DFT results

## tetragonal LiO (space group P42/mnm), +1.6% [100] uniaxial strain, lateral dimensions fixed
HSE results
calculated band gap: 5.51 eV
experiment: unstrained LiO (P63/mmc): optical gap = 3.0 eV (powder, 295 K, UV/Vis diffuse reflectance)

## monoclinic Y4Se3STe2 (space group C2)
HSE results
calculated band gap: 2.29 eV

## wolframite-type GaTaO4 (space group P2/c)
HSE results
calculated band gap: 5.20 eV
experiment: band gap = 4.61 eV (powder, diffuse reflectance)

## tetragonal CsNaIn2Si2 (space group P4mm)
HSE results
calculated band gap: 0.00 eV

## rhombohedral Cd3HgSTe3 (space group R3m)
HSE results
calculated band gap: 0.61 eV

## MoCu2 (space group Cmcm), on the lattice of TiCu2
HSEsol results
calculated band gap: 0.00 eV

## cubic MgLaCuGa (space group F-43m)
HSE results
calculated band gap: 0.00 eV

## rhombohedral SnGe2C5 (space group R3m)
HSE results
calculated band gap: 0.00 eV

## trigonal Pt3Ag2Cu (space group P-3m1)
HSEsol results
calculated band gap: 0.00 eV

## cubic Hf3Bi (space group Pm-3n), in the Nb3Bi lattice
SCAN+rVV10 results
calculated band gap: 0.00 eV

## orthorhombic Hf2Ta2CN2 (space group Imm2)
HISS results
calculated band gap: 0.00 eV

## tetragonal FePt2Ni (space group P4/mmm), +1% biaxial strain in (001), no Poisson relaxation
HSE03 results
calculated band gap: 0.00 eV

## orthorhombic CoCu5 (space group Cmmm), in the PdCu5 lattice
PBEsol+DMFT results
calculated band gap: 0.00 eV

## orthorhombic KLaTi2O6 (space group Imm2)
evGW0@r2SCAN results
calculated band gap: 3.93 eV

## tetragonal PdPtAgGa (space group I4/mmm)
GGA-PBEsol results
calculated band gap: 0.00 eV

## cubic TaZrMn4 (space group F-43m)
r²SCAN results
calculated band gap: 0.00 eV

## monoclinic Rb2ZrCl2I4 (space group C2/m), biaxially strained by +1.5% in the (001) plane
GGA-PBEsol results
calculated band gap: 1.91 eV

## CrAl5 (space group P6322)
HSE results
calculated band gap: 0.00 eV

## orthorhombic V2B3 (space group Cmcm), biaxially strained by -1% in the (001) plane
r²SCAN results
calculated band gap: 0.00 eV

## rocksaline MgMoN2
r²SCAN results
calculated band gap: 0.84 eV

## Sn2PtS4Se2 (space group C2/m), +1% biaxial strain in the (100) plane
GW (G0W0 from HSE06) results
calculated band gap: 1.48 eV

## 27R-SiC (space group R3m), +2% uniaxial strain along [0001]
HSE results
calculated band gap: 2.87 eV
experiment: unstrained SiC (6H): band gap = 3.0 eV (indirect, approximate)

## trirutile MgTa2O6, +1.6% [110] uniaxial strain, lateral dimensions fixed
optB88-vdW results
calculated band gap: 2.91 eV
experiment: unstrained MgTa2O6 (P42/mnm): band gap = 4.28 eV (absorption edge in optical transmission)

## tetragonal MgZnGeS4 (space group I-4), +1.2% [110] uniaxial strain
r²SCAN results
calculated band gap: 2.86 eV

## Zn2SSe (space group I-42d), +0.5% biaxial strain in the (110) plane
HSE results
calculated band gap: 2.73 eV

## InGa2BSb4 (space group Pm), +2% biaxial strain in the (001) plane
AM05 results
calculated band gap: 0.00 eV

## monoclinic CoAuBi3 (space group P21/m)
HISS+SOC results
calculated band gap: 0.00 eV

## orthorhombic ordered In0.4Ga0.6N (space group Imm2)
HSE results
calculated band gap: 1.58 eV
experiment: In0.4Ga0.6N (alloy, P63mc): band gap = 2.05 eV (film, optical transmission)

## cubic Ba2ZrSnO6 (space group Fm-3m), P = 6 GPa
DD-RSH-CAM results
calculated band gap: 7.55 eV
experiment: BaZr0.5Sn0.5O3 (alloy, Pm-3m) at ambient pressure: band gap = 4.2 eV (UV-vis diffuse reflectance at room temperature)

## TaNbSi3As (space group Cm)
r²SCAN results
calculated band gap: 0.00 eV

## monoclinic BaCF (space group C2/m), biaxially strained by -1.2% in the (001) plane
HSE results
calculated band gap: 4.68 eV

## tetragonal Cd2GeSiAs4 (space group I-42m)
DFT-LDA results
calculated band gap: 0.00 eV